1. Sc$_4$InN$_5$ (I4/m, #87), -2.4% biaxial strain parallel to (100): DFT-LDA calculated band gap 0.89 eV
2. MoSSe (P$\bar{6}$m2, #187), -1.6% biaxial strain parallel to (0001): PW91 calculated band gap 0.79 eV [lab value: MoSSe (P3m1): optical gap = 1.78 eV (film, 1 layer, 0 K, photoluminescence of the neutral exciton)]
3. WMoSe$_2$Te$_2$ (P3m1, #156), +4.5% [11$\bar{2}$0]/[0001] shear strain: GGA-PBE calculated band gap 0.59 eV
4. antiperovskite Na$_3$OI: RPBE calculated band gap 1.91 eV
5. CuIn (P$\bar{3}$m1, #164), at the lattice parameters of AuIn: GGA-PBEsol calculated band gap 0.00 eV
6. 2H-aluminum nitride, -0.8% biaxial strain parallel to (10$\bar{1}$0): HSEsol calculated band gap 5.39 eV [lab value: unstrained AlN (wurtzite, P63mc): band gap = 6.2 eV (300 K, direct)]
7. titanium orthosilicate (I4$_1$md, #109): HSE06+D3(BJ)-ATM calculated band gap 3.39 eV
8. CuPt-ordered Ga$_2$PAs: HSE06@PBE calculated band gap 1.48 eV [lab value: Ga2PAs (alloy, F-43m): band gap = 2.0 eV (300 K)]
9. SnGeSe$_2$ (P4/mmm, #123): DFT-LDA calculated band gap 0.00 eV
10. La$_2$OSe$_2$ (Pnma, #62): HSE calculated band gap 2.53 eV
11. CdPbSe$_2$ (P$\bar{6}$m2, #187): HSE calculated band gap 0.00 eV
12. Cs$_2$FI (R$\bar{3}$m, #166): vdW-DF-cx calculated band gap 3.71 eV